Calculated properties

formula  space group  theory  remark  volume [Å³ per atom]  expt.
Cr5Ge3  I4/mcm, No. 140  rev-vdW-DF2  -  12.6  -
α-Cd3As2  I4_1/acd, No. 142  r2SCAN0  -  25.7  volume 25.36 Å³/atom (100 K, diffraction)
orthorhombic BaI2  -  PET-OMat (a learned potential that was trained on PBE), at its own relaxed structure and not DFT's  -  44.4  volume 42.18 Å³/atom (diffraction)
In4Te3  Pnnm  DFT-r2SCAN  -  33.2  volume 31.62 Å³/atom (diffraction)
Nb  Im-3m  BLYP  -  18.8  volume 18.56 Å³/atom (diffraction)
In2Zn3S6  P3m1, No. 156  optB86b-vdW  -  21.6  volume 22.29 Å³/atom (diffraction)
α-CaB4O7  -  vdW-DF-cx  -  9.9  -
Gd2O3  Ia-3  DFT-HSE06  -  15.8  volume 15.70 Å³/atom (diffraction)
Cs4Ge(P2Se6)2  Pca21  PBE0  it relaxed far from the starting structure  35.9  volume 32.01 Å³/atom (293 K, diffraction)
YAu3  Pmmn  DFT-PBE  -  20.2  -
Al20V2La  Fd-3m, No. 227  DFT-PBE  -  16.9  volume 16.99 Å³/atom (diffraction)
Ni4B3  Pnma  vdW-DF3-opt2  -  8.3  volume 8.36 Å³/atom (diffraction)